First-principles data

VTaNb3N5 (Cm, monoclinic) (ε_biax = +2% in the (001) plane) was studied in r²SCAN, where its cell volume per atom equals 10.7 Å³ per atom. Sc2TiO (P63/mmc) (-1% biaxial strain in the (0001) plane) was studied in r²SCAN, where its cell volume per atom equals 15.8 Å³ per atom. Y4PtGa3 (Imm2) (at 0.5 GPa) was studied in PET-MAD-S 1.6 (machine-learned potential), where its cell volume per atom equals 23.3 Å³ per atom. Within PBEsol, WMoO5 (C2/c, monoclinic) is found to have a cell volume per atom of 12.0 Å³ per atom. Within PBEsol, AlZr3C (Pm-3m, cubic) (ε_biax = -1% in the (001) plane) is found to have a cell volume per atom of 17.7 Å³ per atom. Li2SrO2 (I4_1/amd, tetragonal) was studied in PBEsol, where its cell volume per atom equals 13.4 Å³ per atom. Within PBEsol, SnIr6Hf (Cmmm, orthorhombic) (Cmmm configuration) is found to have a cell volume per atom of 15.2 Å³ per atom. Within MEAM (force field), C (C2/m, monoclinic) (remark: doubtful: it relaxed to a cell whose proportions differ from the given one's by over 8%) is found to have a cell volume per atom of 6.0 Å³ per atom. As measured, C (Fd-3m) has a volume of 5.67 Å³/atom (313 K, diffraction). Within PET-MAD-S 1.6+D3(BJ) (machine-learned potential), TaLuO4 (Cmc2_1, orthorhombic) is found to have a cell volume per atom of 12.7 Å³ per atom. In the lab, TaLuO4 (P2/c) shows a volume of 11.92 Å³/atom (diffraction). Within PBEsol, Ti6C5S (C2/m, monoclinic) (pressure: 6 GPa) is found to have a cell volume per atom of 10.4 Å³ per atom. Ca3SO6 (R-3, rhombohedral) was studied in MACE-MPA-0 (machine-learned potential), where its cell volume per atom equals 11.6 Å³ per atom. Within PET-OMAD-S (machine-learned potential), Ti2PbBaO6 (Amm2, orthorhombic) (+0.8% uniaxial strain parallel to [010]) is found to have a cell volume per atom of 12.6 Å³ per atom. Within PET-OMat-S+D3(BJ) (machine-learned potential), Li6AsP (P-6m2) is found to have a cell volume per atom of 14.1 Å³ per atom. CuBa2Si2O7 (P-42_1m, tetragonal) (pressure: 6 GPa) was studied in r²SCAN, where its cell volume per atom equals 14.4 Å³ per atom. When CuBa2Si2O7 (P-421m) at ambient pressure is measured, the volume is 15.19 Å³/atom (diffraction). CrW2Te4Se2 (P3m1, trigonal) was studied in r2SCAN+rVV10, where its cell volume per atom equals 24.8 Å³ per atom. Eu2SiN2O2 (P-3m1, trigonal) was studied in PBEsol, where its cell volume per atom equals 15.6 Å³ per atom.